Calculated properties

- In6SiS [P-6m2]: MACE-MPA-0 (machine-learned potential) V/N 30.3 Å3/atom
- TiZrSe4 [I-4m2]: GFN1-xTB (tight binding) V/N 23.3 Å3/atom [experiment: TiZrSe4 (P2/m): volume 23.13 Å³/atom (diffraction)]
- GaYO3 [I4/mcm]: SevenNet-0 (machine-learned potential) V/N 11.3 Å3/atom
- Ga2CaP2 [P6_3/mmc], biaxially strained by +1.6% in the (0001) plane: CHGNet 0.3.0 (machine-learned potential) V/N 21.4 Å3/atom
- Zr2LaNaO6 [Imm2], ε_[010] = +2%, uniaxial: PET-MAD-S 1.6 (machine-learned potential) V/N 13.6 Å3/atom
- Ba2ZrTiO6 [P4/mmm], +3% uniaxial strain along [110]: rigid-ion Morse (force field) V/N 13.9 Å3/atom
- PtIrSi2 [Pmn21]: DFT-PBE V/N 15.0 Å3/atom
- InPd2Sr2 [C2/c], biaxially strained by +1.5% in the (100) plane: DFT-PBEsol V/N 25.3 Å3/atom [experiment: unstrained InPd2Sr2 (C2/c): volume 25.54 Å³/atom (diffraction)]